Calculated properties

Task: estimate the HSE06@PBE result for HfGe2Si3N8 [C2] (-1% biaxial strain in the (001) plane).
Answer: theoretical lowest direct band-gap energy E_dir 3.373 eV

Task: estimate the LDA result for LaYAl2O6 [R32] (-1% uniaxial strain along [0001]).
Answer: theoretical lowest direct band-gap energy E_dir 4.482 eV

Q: What does mBJ give for MgSiAs₂O₈ [Amm2, orthorhombic] (under uniaxial strain of +2% in the [010] direction, other dimensions fixed)?
A: The theoretical lowest direct band-gap energy E_dir is 3.887 eV.

Task: estimate the PBE0@PBE result for KH₂PO₃S [Cm, monoclinic] (+1% biaxial strain parallel to (010), zero out-of-plane strain).
Answer: theoretical lowest direct band-gap energy E_dir 6.746 eV

Q: What does GW (G0W0@PBE) give for LiBaF₃ [Pm3̄m, cubic]?
A: The theoretical lowest direct band-gap energy E_dir is 9.877 eV.
Experimentally, it has a band gap of 9.8 eV.

Q: What does PBEsol give for β-Ge3N4 [P63/m] (-2.25% uniaxial strain along [1-100])?
A: The theoretical lowest direct band-gap energy E_dir is 2.223 eV.

Task: estimate the r²SCAN result for Cs₃RbLi₂In₂Br₁₂ [R3m, rhombohedral].
Answer: theoretical lowest direct band-gap energy E_dir 2.751 eV

Task: estimate the rSCAN result for Ge₂SbAlSe₅ [P3m1, trigonal].
Answer: theoretical lowest direct band-gap energy E_dir 0.664 eV

Task: estimate the HSE06@PBE result for a nanosheet of HfZrSe₄.
Answer: theoretical lowest direct band-gap energy E_dir 1.397 eV

Q: What does r²SCAN give for AlBN2 [R3m] (-1% biaxial strain in the (0001) plane)?
A: The theoretical lowest direct band-gap energy E_dir is 4.583 eV.

Q: What does PBE give for CdZn₃S₄ [P4̄3m, cubic]?
A: The theoretical lowest direct band-gap energy E_dir is 1.860 eV.
Experiment gives Cd0.25Zn0.75S (alloy, P63mc) a band gap of 3.2 eV (film, optical absorption).

Task: estimate the HSE06@PBE result for NaOH [Pbcm, orthorhombic] (+1.5% equibiaxial strain in (010)).
Answer: theoretical lowest direct band-gap energy E_dir 5.111 eV

Q: What does HSE06 give for TiOF₂ [P4/mmm, tetragonal] (at a pressure of 3 GPa)?
A: The theoretical lowest direct band-gap energy E_dir is 3.958 eV.

Q: What does HSE06@PBE give for Cs2Se [Pnma] (started as P21/c)?
A: The theoretical lowest direct band-gap energy E_dir is 2.766 eV.

Q: What does HSE06@PBE give for SbAlO3 [P4mm] (at 1 GPa)?
A: The theoretical lowest direct band-gap energy E_dir is 2.964 eV.

Task: estimate the TPSS result for GaAl₂PAs₂ [Imm2, orthorhombic].
Answer: theoretical lowest direct band-gap energy E_dir 1.756 eV